{"formula": "NiPtO₄", "sg": "P2/m, No. 10", "case": "free-standing 2D crystal, thickness of 2 layers", "xc": "rev-vdW-DF2", "calculated band gap [eV]": 0.5}
{"formula": "MoPH", "sg": "P-6m2", "case": "(11-20) surface, 9.1 Å film", "xc": "PBE", "calculated band gap [eV]": 0.0}
{"formula": "wurtzite ZnO(10-10) slab", "case": "11.4 Å thick film", "xc": "PW91", "calculated band gap [eV]": 1.1, "lab value": "bulk ZnO (P63mc): band gap 3.37 eV (powder, 10 K, photoluminescence)"}
{"formula": "CaGa2", "sg": "P63/mmc", "case": "(11-20) surface, 9.0 Å film", "xc": "PBE", "calculated band gap [eV]": 0.0}
{"formula": "BiGaO₃", "sg": "R3c, No. 161", "xc": "r2SCAN+rVV10", "calculated band gap [eV]": 3.5}
{"formula": "ZrPtSi", "sg": "Pnma, No. 62", "xc": "PW91", "calculated band gap [eV]": 0.0}
{"formula": "orthorhombic GeS", "sg": "Pnma, No. 62", "case": "free-standing 2D crystal, thickness of 2 layers", "xc": "PBE0@PBE", "calculated band gap [eV]": 2.7, "lab value": "GeS (Pnma): band gap 1.6 eV (nanostructure, 60 layers, absorption edge)"}
{"formula": "CoPt", "case": "(110)-cut slab, ≈11 Å thick, Pt → Al substitution at the outermost Pt sites", "xc": "PBEsol", "calculated band gap [eV]": 0.0}
{"formula": "AgCu₃O₂", "case": "(0001)-cut slab, thickness t ≈ 12 Å (ordered-cell indices)", "xc": "HSEsol", "calculated band gap [eV]": 2.0}
{"formula": "ordered Ta₁.₅Nb₀.₅O₅", "sg": "Pm, No. 6", "xc": "HSE06@PBE", "calculated band gap [eV]": 4.7}
{"formula": "TaNbCP", "sg": "P-6m2", "xc": "PBEsol", "calculated band gap [eV]": 0.0}
{"formula": "MgO", "case": "(001)-cut slab, ≈8 Å thick, O → Te substitution at the outermost O sites", "xc": "HSE06", "calculated band gap [eV]": 0.0}
{"formula": "Ga2S3", "sg": "R-3", "case": "(11-20) surface, 6.2 Å film", "xc": "HSE06@PBE", "remark": "doubtful: the cells may differ in a second way, such as a distortion that only some of them made, so their differences needn't come from the stated change", "calculated band gap [eV]": 3.3, "lab value": "bulk Ga2S3 (Cc): band gap 3.4 eV"}
{"formula": "ZrS", "case": "(10-10) film, about 12 Å thick", "xc": "HSE06", "calculated band gap [eV]": 0.0}
{"formula": "ordered CdSe₀.₅Te₀.₅", "sg": "P3m1, No. 156", "xc": "PBE0@PBE", "calculated band gap [eV]": 1.6}
{"formula": "ordered In₀.₂₅Al₀.₅Ga₀.₂₅As₀.₇₅Sb₀.₂₅(010) slab", "sg": "Cm, No. 8", "case": "10.4 Å thick film", "xc": "LDA", "calculated band gap [eV]": 0.8}